Experiment gives Fe2SiO4 (Fd-3m) a volume of 9.98 Å³/atom (293 K, diffraction). Fe2SiO4 spinel was studied in r²SCAN+U, where its mean atomic volume equals 10.0 A^3/atom.

NaHf3N4 (Pm-3m) was studied in r²SCAN, where its theoretical energy gap equals 0.00 eV.